Computed values

compound & space group & case & theory & remark & result & experiment \\
\hline
HfZr$_3$S$_8$ & No. 25 & - & PBE & doubtful: it includes the strain energy of another functional's geometry & heat of formation -1.34 eV atom⁻¹ & - \\
HfTiGe2O8 & Pm & +2.4% uniaxial strain along [010] & MACE-MPA-0 (machine-learned potential) & doubtful & V/N 17.5 Å³/atom & - \\
AgLiH$_2$O$_2$ & No. 6 & - & PBEsol & - & theoretical density 4.052 g cm⁻³; nearest-neighbor distance averaged over all atoms 1.361 angstrom; lattice constant a 3.537 angstrom; unit-cell parameter b 3.263 angstrom; lattice parameter c 5.316 angstrom; conventional unit-cell parameter β 96.14 degrees & - \\
PdSnSb2 & R3m & +1.5% shear strain between [11-20] and [1-100] & LAK & - & density of states within about 0.2 eV of the Fermi energy 0.367 states/eV per atom; Fermi velocity averaged over the Fermi surface 7.500 10⁵ m/s & - \\
RuNiSi$_2$ & No. 4 & - & PBEsol & - & heat of formation -0.69 eV atom⁻¹ & - \\
cubic Cs$_3$AlF$_6$ & - & +1% [111] uniaxial strain & r2SCAN & - & computed E$_g$ (direct) 7.383 eV & - \\
Si$_3$Ge$_5$ & No. 215 & - & SCAN & - & V/N 21.7 Å³/atom & - \\
BiRuFe$_2$O$_6$ & No. 146 & - & HSE06 & - & magnetic moment 0.10 Bohr magnetons per atom & - \\
AgTiS$_2$ & No. 12 & - & MACE-MPA-0 (machine-learned potential) & - & heat of formation -0.91 eV atom⁻¹ & - \\
GdMn$_2$Sb$_2$ & No. 164 & - & PBE & - & magnetic moment 3.03 Bohr magnetons per atom & - \\
Li$_2$SrSnS$_4$ & No. 121 & - & PBEsol & without LO-TO splitting & top zone-centre optical mode 372 cm-1 & - \\
CdSnF$_6$ & No. 148 & - & CHGNet 0.3.0 (machine-learned potential) & - & V/N 16.0 Å³/atom & volume = 15.06 Å³/atom (diffraction) \\
NaSr$_2$OsS$_6$ & No. 225 & under 1.5 GPa & PBE & - & V/N 22.7 Å³/atom & - \\
LaPbAlZrO$_6$ & No. 216 & - & PBE & - & heat of formation -2.83 eV atom⁻¹ & - \\
Sn$_4$S$_2$SeTe & No. 6 & - & optB88-vdW & - & m$_e$* 0.34 m0 & - \\
CdGeSb2Te5 & P3m1 & -1.5% biaxial strain in the (0001) plane & rev-vdW-DF2 & - & ε$_⊥$ (normal to the (0001) plane) 1.599 % & - \\